PBE predicts that MgW (space group Cmmm) has an average volume per atom of 17.2 Å^3/atom. As measured, MgW (P2/c) has a volume of 32.58 Å³/atom (diffraction). HSE06 gives Li2SnWO6 (space group P4/m) (5 GPa) a calculated bandgap of 3.62 eV. PBEsol gives GeTiO3 (space group Pm-3m) a B_0 of 198 GPa. LDA predicts that Ga4AsN3 (space group P-43m) has an average volume per atom of 13.5 Å^3/atom. r²SCAN gives 2H delafossite AgAlO2 (+1.5% (0001) biaxial strain) a calculated bandgap of 2.01 eV. When unstrained AgAlO2 (Pna21) is measured, the band gap is 2.95 eV (powder). B3LYP gives In3Ga2P3As2 (space group R3m) (2 GPa) a calculated E_g^dir of 1.250 eV. HSE06@PBE predicts that Zn2SSe (space group P3m1) (uniaxial strain ε = -0.75% along [11-20]) has a calculated E_g^dir of 2.366 eV. PBEsol predicts that CoPd3Cu2Sn6 (space group P-3m1) (uniaxial strain ε = -3% along [0001]) has a cell length a of 4.091 Å, a lattice constant c of 15.30 Å, a calculated density of 9.121 g cm⁻³, an avg. NN distance r_NN of 2.581 Å, a shortest Co–X distance (X in the first shell) of 2.399 Å and a longest center-to-vertex distance in the Co coordination polyhedron of 2.603 Å. HSE06@PBE predicts that a sheet of WRe2S3Se3 (biaxial in-plane strain ε = +1%) has a calculated bandgap of 0.87 eV. PET-OMat-S (machine-learned potential) predicts that FeCoPdNi (space group Pmmm) has a B_0 of 180 GPa. PET-OMat-S+D3(BJ) (machine-learned potential) gives Zr3Si3N8 (space group P-6) a lowest zone-centre optic mode frequency (negative when imaginary) of -200.2 cm⁻¹. HSE06 gives a sheet of PbI2 a calculated E_g^dir of 3.652 eV. r²SCAN gives Sr2HfSnO6 (space group P4/m) an effective mass of electrons of 0.47 mₑ. SevenNet-0 (machine-learned potential) predicts that Sn2GeC (space group P-4m2) (remark: doubtful: it relaxed to a cell whose proportions differ from the given one's by over 8%) has a B_0 of 65 GPa. PBEsol predicts that B3 ZnO (-4.5% (110) biaxial strain) (remark: doubtful) has an ε_∞ (isotropic average) of 6.209 and an orientationally averaged refractive index in the long-wavelength limit of 2.492. Measurements on unstrained ZnO (hexagonal, P63mc) find a refractive index of 2.02 (anisotropic). Measurements on unstrained ZnO (wurtzite, P63mc) find an electronic permittivity of 3.75. HSEsol gives Ag3Bi2SbS6 (space group P-3m1) a calculated bandgap of 0.70 eV. RPBE gives Li2TaNbO6 (space group P4/m) (remark: doubtful: it includes the strain energy of another functional's geometry) a formation energy of -2.39 eV atom⁻¹. PBEsol predicts that BaSi (space group Cmcm) has a DOS near E_F (about ±0.2 eV) of 0.353 states/eV per atom and a mean Fermi velocity ⟨v_F⟩ of 3.698 10⁵ m/s. RPBE gives LiLaTi2O6 (space group I-42m) (remark: doubtful) an effective mass of electrons of 0.74 mₑ. PBEsol gives O3-type NaCrS2 (space group R-3m) a cell length a of 3.538 Å, a lattice constant c of 19.23 Å, a calculated density of 3.324 g cm⁻³, an avg. NN distance r_NN of 2.505 Å, a shortest Cr–X distance (X in the first shell) of 2.401 Å and a longest center-to-vertex distance in the Cr coordination polyhedron of 2.401 Å. As measured, NaCrS2 (R-3m) has a = 3.55, c = 19.5 Å (caswellsilverite) and a density of 3.3 g/cm³ (caswellsilverite, calculated from cell, X-ray). r²SCAN predicts that Cs2PbSnBr6 (space group Fm-3m) (ε = +1.6% along [001], all other strain components zero) has an effective mass of electrons of 0.20 mₑ. SevenNet-l3i5 (machine-learned potential) predicts that a sheet of MoS2 (uniaxially strained in-plane by +1%, normal to a shortest lattice vector) has a strain-induced change in total energy of 0.828 meV/atom and a 2D uniaxial stress σ (positive in tension) of 0.910 N/m. PBE+U gives KCr11O17 (space group R3m) a highest spin magnetic moment among all atomic sites of 3.400 Bohr magnetons. PBEsol predicts that ZrTi4N5 (space group I4/m) (-1.5% uniaxial strain along [100]) has a lattice constant c of 4.309 Å, a calculated density of 5.997 g cm⁻³, an avg. NN distance r_NN of 2.074 Å, a shortest N–X distance (X in the first shell) of 2.042 Å, a longest center-to-vertex distance in the N coordination polyhedron of 2.201 Å and a mean lateral strain ε_lat of 0.320 %.